First-principles data

As measured, BaSe (NaCl type, Fm-3m) at ambient pressure has a smallest direct gap of 3.66 eV (single crystal, 2 K, direct gap at X point). At the GGA-PBEsol level, rock-salt BaSe [Fm-3m] (at 1.5 GPa) shows a calculated lowest direct bandgap of 2.074 eV.
According to PBE0, Al3 As2 Ga1 Sb2 [#38] has a calculated lowest direct bandgap of 1.835 eV.
According to HSE06@PBE, In1 Na5 S2 Se2 [#4] has a calculated lowest direct bandgap of 2.648 eV.
At the PBE0@PBE level, Li1 Nb1 O6 Sr1 Zr1 [#216] shows a calculated lowest direct bandgap of 5.015 eV.
According to HSE06@PBE, Ge2 H2 O3 [#148] has a calculated lowest direct bandgap of 6.375 eV.
According to r²SCAN, Al4PAs3 [Pmm2] has a calculated lowest direct bandgap of 1.765 eV.
At the HSE06@PBE level, a sheet of GaS shows a calculated lowest direct bandgap of 3.867 eV.
At the GGA-PBE level, a 2D slab of antimony trisulfide shows a calculated lowest direct bandgap of 1.352 eV.
When unstrained Ge1 Li2 O6 Te1 (R3) is measured, the band gap is 4.65 eV (powder, diffuse reflectance). According to HSE06@PBE, Ge1 Li2 O6 Te1 [#146] (-1% biaxial strain in the (11-20) plane) has a calculated lowest direct bandgap of 3.386 eV.
At the HSE06@PBE level, W2S3Se [Pmm2] (+1% uniaxial strain along [001]) shows a calculated lowest direct bandgap of 1.737 eV.
According to HSE06@PBE, potassium aluminum molybdate [#164] (+1.2% biaxial strain in the (0001) plane) has a calculated lowest direct bandgap of 5.655 eV.
According to GW (G0W0 from PBE), NaCaP [P-62m] has a calculated lowest direct bandgap of 2.300 eV.